Simulation summary

[vdW-DF-cx] AlGaInN3 [No. 156], point defect Pb_Al (site 1 of 2), sublattice concentration 1/6 (remark: doubtful: the moment doesn't fit the electron count, so bands are partly filled on this k-mesh): calculated widest gap near the Fermi level = 0.415 eV, calculated gap between filled and empty levels = 0.000 eV
[DFT (LDA)] Al2GaP3 [No. 44], point defect Ge_Ga, -2% biaxial strain in the (100) plane (cubic {110}), 1 in 5 substituted: calculated widest gap near the Fermi level = 1.091 eV, calculated gap between filled and empty levels = 0.000 eV
[HSE06@PBE] hafnium germanate (HfGeO4) [No. 65]: calculated widest gap near the Fermi level = 3.260 eV, calculated gap between filled and empty levels = 3.260 eV
[PBE0] MoWSe4 [No. 187]: calculated widest gap near the Fermi level = 1.938 eV, calculated gap between filled and empty levels = 1.938 eV; vs experiment: Mo0.5W0.5Se2 (monolayer, P63/mmc): optical gap = 1.65 eV (monolayer, 12 K, photoluminescence)
[HSE06@PBE] cristobalite-type germanium oxide [No. 92], point defect O_i^0, 24-atom host supercell: calculated widest gap near the Fermi level = 4.409 eV, calculated gap between filled and empty levels = 4.409 eV; vs experiment: undoped GeO2 (rutile, P42/mnm): optical gap = 5.35 eV (direct-allowed transition)
[mBJ] Cd5SeTe4 [R3m]: calculated widest gap near the Fermi level = 1.433 eV, calculated gap between filled and empty levels = 1.433 eV; vs experiment: Cd5SeTe4 (alloy, F-43m): band gap = 1.43 eV (photoluminescence)
[DFT (LDA)] trigonal LN, point defect V_Nb^0, 40-atom host supercell: calculated widest gap near the Fermi level = 2.218 eV, calculated gap between filled and empty levels = 0.000 eV; vs experiment: undoped LiNbO3 (R3c): band gap = 3.88 eV (UV absorption edge)
[DFT-HSE06] Nb2HfO6 [P42/mnm]: calculated widest gap near the Fermi level = 1.985 eV, calculated gap between filled and empty levels = 1.187 eV
[DFT-HSE06] Ge3Si5 [No. 8], point defect Ge_Si^0 (site 2 of 5), 32-atom host supercell: calculated widest gap near the Fermi level = 1.127 eV, calculated gap between filled and empty levels = 1.127 eV
[PBE+D3(BJ)] Ga2AlP3 [P-1]: calculated widest gap near the Fermi level = 0.752 eV, calculated gap between filled and empty levels = 0.752 eV
[DFT-PBE] Zn2MgO3 [No. 4]: calculated widest gap near the Fermi level = 1.353 eV, calculated gap between filled and empty levels = 1.353 eV; vs experiment: Zn2MgO3 (alloy, P63mc): band gap = 3.99 eV (film, optical transmission)
[DFT-r2SCAN] Ge3SiO8 [No. 10]: calculated widest gap near the Fermi level = 3.173 eV, calculated gap between filled and empty levels = 3.173 eV